Calculated properties

- CsFeS2 in Immm, -3% biaxial strain in the (001) plane: SevenNet-0 (machine-learned potential) atomic volume 29 A^3/atom [expt.: unstrained CsFeS2 (Immm): volume 28.79 Å³/atom (diffraction)]
- WMoO6 in Pmm2: PBE unit cell dimension a 3.791 Å, unit-cell parameter b 7.534 Å, c-axis length 4.040 Å, calculated density 5.407 g cm⁻³, average nearest-neighbor distance 1.824 Å, minimum distance from Mo to its nearest neighbors 1.717 Å